Simulation summary

According to MACE-MPA-0 (machine-learned potential), Ba2YNbO6 (space group Fm-3m) has a Voigt–Reuss–Hill shear modulus of 68.31 GPa, a modulus of elasticity (Hill average) of 174.9 GPa, an elastic tensor component C11 of 245.3 GPa, an elastic tensor component C12 of 76.27 GPa, an elastic tensor component C44 of 59.23 GPa and a Poisson's ratio (Voigt–Reuss–Hill average) of 0.280. In experiments on it, the Young's modulus is 217 GPa (nanoindentation). According to LDA, cristobalite-type boron arsenate (+3% biaxial strain parallel to (110), zero out-of-plane strain) has a calculated min. direct gap of 5.226 eV.